{"formula": "In2AlPAs2", "sg": "Cm", "case": "+0.8% uniaxial strain along [010]", "xc": "PET-MAD-S 1.6 (machine-learned potential)", "volume [Å³/atom]": 26}
{"formula": "tetragonal ZnMgO2", "sg": "P4/nmm, No. 129", "xc": "MACE-MPA-0 (machine-learned potential)", "energy of formation [eV/atom]": -2.1}
{"formula": "trigonal SrBa2O3", "sg": "P-3m1, No. 164", "case": "at 1 gigapascals", "xc": "PW91", "computed smallest direct gap [eV]": 2.433}
{"formula": "trigonal BIn2N3", "sg": "P3m1, No. 156", "xc": "MACE-MPA-0 (machine-learned potential)", "lowest optical phonon at the zone centre (negative if imaginary) [cm⁻¹]": -165.6}
{"formula": "rhombohedral LiNO3", "sg": "R-3c, No. 167", "case": "+0.5% [11-20] uniaxial strain", "xc": "PBE0@PBE", "computed band gap [eV]": 6.0}
{"formula": "monoclinic PtFeMn", "sg": "Cm, No. 8", "xc": "PBE", "density [g/cm³]": 12.74, "mean distance to the nearest neighbour [Å]": 2.534, "lattice constant a [Å]": 4.677, "lattice constant b [Å]": 2.684, "lattice constant c [Å]": 6.353, "β of the conventional cell [°]": 91.35}
{"formula": "LiDy4ReCd2", "sg": "R-3m", "xc": "PBEsol", "energy of formation [eV/atom]": -0.1}
{"formula": "In2GaP3", "sg": "P3m1", "case": "on the lattice of In2GaAs3", "xc": "r2SCAN", "shear modulus (Hill average) [GPa]": 35.42, "Young's modulus (Hill average) [GPa]": 83.37, "elastic constant C11 [GPa]": 92.97, "elastic constant C12 [GPa]": 19.83, "elastic constant C13 [GPa]": 13.99}
{"formula": "rhombohedral AlLiF4", "sg": "R-3m, No. 166", "xc": "PBE+D3(BJ)", "computed band gap [eV]": 6.5}
{"formula": "rock-salt CoO", "xc": "PBE", "remark": "not the ground state", "volume [Å³/atom]": 10, "experimental value": "volume 9.71 Å³/atom (diffraction)"}
{"formula": "bütschliite CaK2C2O6", "case": "ε_biax = -0.5% in the (0001) plane", "xc": "PBE", "lattice constant a [Å]": 5.417, "lattice constant c [Å]": 18.67, "density [g/cm³]": 2.502, "mean distance to the nearest neighbour [Å]": 1.678, "shortest distance from Ca to its first shell of neighbours [Å]": 2.340, "longest distance from Ca to its first shell of neighbours [Å]": 2.340, "experimental value": "unstrained CaK2C2O6 (bütschliite, R-3m): a = 5.38, c = 18.12 Å, density 2.61 g/cm³ (X-ray density)"}
{"formula": "tetragonal NbYSe4", "sg": "P-4m2, No. 115", "xc": "MACE-MPA-0 (machine-learned potential)", "remark": "doubtful; without LO-TO splitting", "top optical phonon [cm-1]": 178}
{"formula": "cubic BaTiO3", "sg": "Pm-3m", "xc": "mBJ", "remark": "doubtful", "hole mass (harmonic mean over directions) [m_e]": 1.317}
{"formula": "trigonal ZrSiC2", "sg": "P3m1, No. 156", "xc": "LDA", "energy of formation [eV/atom]": 0.0}
{"formula": "3C-SiC", "sg": "F-43m", "case": "+2.4% uniaxial strain along [001]", "xc": "PBEsol", "computed smallest direct gap [eV]": 4.401, "experimental value": "unstrained SiC (cubic, F-43m): smallest direct gap 6.0 eV (300 K)"}
{"formula": "MgGeO3", "sg": "C2/m", "xc": "optB88-vdW", "mean electron mass [m_e]": 0.35}